{"formula": "Pb5Se4Te", "sg": "I4/mmm", "xc": "HSE", "computed smallest direct gap [eV]": 0.667, "hole mass (harmonic mean over directions) [m_e]": 0.153}
{"formula": "intermetallic Ti2PtLiIn2", "sg": "#187", "xc": "r²SCAN", "formation energy [eV/atom]": -0.39}
{"formula": "cesium thallium bromide CsTlBr2", "sg": "#166", "xc": "PET-OMAD-S (machine-learned potential)", "volume [Å³/atom]": 40.3}
{"formula": "Sr3Se2Te", "sg": "P-3m1", "xc": "r²SCAN", "computed smallest direct gap [eV]": 2.775}
{"formula": "ZnNiP", "sg": "P4/nmm", "xc": "HSE", "computed band gap [eV]": 0.00}
{"formula": "cadmium oxide (CdO)", "sg": "#160", "case": "+1% uniaxial strain along [0001]", "experiment": "unstrained CdO (rocksalt, Fm-3m): highest zone-centre phonon = 262 cm⁻¹ (infrared measurements)", "xc": "r²SCAN", "remark": "without LO-TO splitting", "highest zone-center phonon frequency [cm-1]": 464}
{"formula": "Hg3Se2Te", "sg": "P3m1", "xc": "GGA-PBEsol", "shear modulus (Hill average) [GPa]": 13.22, "Young's modulus (Hill average) [GPa]": 36.26, "elastic constant C11 [GPa]": 65.29, "elastic constant C12 [GPa]": 41.51, "elastic constant C13 [GPa]": 32.91, "elastic constant C33 [GPa]": 78.12}
{"formula": "ordered Ge0.4Si0.6", "sg": "#160", "xc": "r²SCAN", "remark": "without LO-TO splitting", "highest zone-center phonon frequency [cm-1]": 492}
{"formula": "intermetallic VMnRu2", "sg": "#123", "xc": "GGA-PBEsol", "formation energy [eV/atom]": -0.12}
{"formula": "calcium tungsten nitride Ca3W2N6", "sg": "#139", "case": "-3.6% biaxial strain in the (001) plane", "xc": "r²SCAN", "volume [Å³/atom]": 12.9}
{"formula": "ZrCo2P2", "sg": "P-3m1", "case": "+3% uniaxial strain along [11-20]", "xc": "r²SCAN", "lowest optical phonon at the zone centre (negative if imaginary) [cm⁻¹]": 159.3}
{"formula": "cobalt nickel germanide CoNiGe2", "sg": "#26", "xc": "GGA-PBEsol", "volume [Å³/atom]": 12.9}
{"formula": "lutetium carbide Lu5C", "sg": "#166", "xc": "GGA-PBEsol", "remark": "without LO-TO splitting", "highest zone-center phonon frequency [cm-1]": 436}
{"formula": "Ba3In3Ge2SbO14", "sg": "P321", "xc": "r2SCAN-L", "mean electron effective mass [m_e]": 0.37}
{"formula": "YSbV2O8", "sg": "#3", "xc": "HSE", "volume [Å³/atom]": 15.0}
{"formula": "intermetallic Pt3Al", "sg": "#225", "case": "on the lattice of Cu3Al", "xc": "r²SCAN", "computed band gap [eV]": 0.00}